CoZnSn₂O₆ (space group R3) / r2SCAN / wavenumber of the lowest-lying optical phonon at the Brillouin zone centre (negative if imaginary): 125.2 1/cm
MgTi₂O₅ (magnesium dititanate) (space group Cmcm), same cell size and shape as MgCr₂O₅ / PBEsol / wavenumber of the lowest-lying optical phonon at the Brillouin zone centre (negative if imaginary): -152.1 1/cm
WPd₃ (space group I4/mmm), at p = 5 GPa / SG4 / wavenumber of the lowest-lying optical phonon at the Brillouin zone centre (negative if imaginary): 134.9 1/cm
InGa₅BAs₇ (space group R3m), +3% uniaxial strain parallel to [0001] / PET-OMAD-S+D3(BJ) (machine-learned potential) / wavenumber of the lowest-lying optical phonon at the Brillouin zone centre (negative if imaginary): 30.06 1/cm
ScBiSb2Se2Te4 (space group Pm), +1% biaxial strain in the (010) plane / r2SCAN+D3(BJ) / wavenumber of the lowest-lying optical phonon at the Brillouin zone centre (negative if imaginary): 38.28 1/cm
ScCuS₂ (space group P3m1) / HSE06 / wavenumber of the lowest-lying optical phonon at the Brillouin zone centre (negative if imaginary): 94.31 1/cm
beta-silicon nitride, +3.38% shear, axes [0001] and [11̄00] / r2SCAN / wavenumber of the lowest-lying optical phonon at the Brillouin zone centre (negative if imaginary): 185.2 1/cm / mean electronic dielectric constant ε∞: 4.010 / polarization-averaged long-wavelength refractive index: 2.002; vs experimental value: unstrained Si3N4 (P63/m): electronic permittivity = 4; unstrained Si3N4 (β, P63/m): refractive index = 2.04 (single crystal, at 589 nm, along c, immersion)
L12 TiCo₃ (space group Pm3̄m), (111) biaxial strain, ε = -1.2% / PBEsol (remark: doubtful: the cells may be in different spin or electronic states, so their differences needn't come from the stated change) / wavenumber of the lowest-lying optical phonon at the Brillouin zone centre (negative if imaginary): 206.8 1/cm